Computed values

According to SevenNet-0 (machine-learned potential), Sc<sub>4</sub>SbS<sub>4</sub> [I4/m] has an elastic stiffness c44 of 24.37 GPa, a Poisson's ratio ν<sub>H</sub> in the Hill approximation of 0.304, a v<sub>L</sub> (polycrystal) of 5.362 km s⁻¹, a S-wave velocity of the polycrystalline material of 2.844 km s⁻¹ and a Θ<sub>D</sub> (elastic) of 339.8 K.
At the HSE06 hybrid DFT level, LaYO<sub>3</sub> [P-3m1] (under uniaxial strain of +2% in the [0001] direction) shows a calculated smallest direct gap of 5.537 eV.
At the GGA-PBEsol level, CaMg<sub>2</sub>Bi<sub>2</sub> [P-3m1] ((0001) in-plane biaxial strain of +1.5%) shows a mean atomic volume of 30.1 Å³/atom. Experiment gives unstrained CaMg2Bi2 (P-3m1) a volume of 29.76 Å³/atom (diffraction).
At the BEEF-vdW level, ZrPtSn [F-43m] (-3% uniaxial strain along [001]) shows a frequency of the lowest Γ-point optical mode (negative values denote imaginary frequencies) of 159.3 cm-1.